a calculation of Ce³⁺'s light (r2SCAN+U ΔSCF and a learned potential's force constants) run on lanthanum lutetium oxide [Pnma] finished: width of each of the two Ce³⁺ emission bands at 300 K = 305 meV
a calculation of Ce³⁺'s light (r2SCAN+U ΔSCF and a learned potential's force constants) run on Ca6HfO8 [Fm-3m] finished: width of each of the two Ce³⁺ emission bands at 300 K = 228 meV
a calculation of Ce³⁺'s light (r2SCAN+U ΔSCF and a learned potential's force constants) run on LaTlP2S6 [P21/c] finished: width of each of the two Ce³⁺ emission bands at 300 K = 304 meV
a calculation of Ce³⁺'s light (r2SCAN+U ΔSCF and a learned potential's force constants) run on LaPO4 [P21/c] finished: width of each of the two Ce³⁺ emission bands at 300 K = 296 meV
a calculation of Ce³⁺'s light (r2SCAN+U ΔSCF and a learned potential's force constants) run on GdBaCl5 [C2/c] finished: width of each of the two Ce³⁺ emission bands at 300 K = 151 meV
a calculation of Ce³⁺'s light (PBEsol ΔSCF and a learned potential's force constants) run on yttrium borate [Cmcm] finished: width of each of the two Ce³⁺ emission bands at 300 K = 158 meV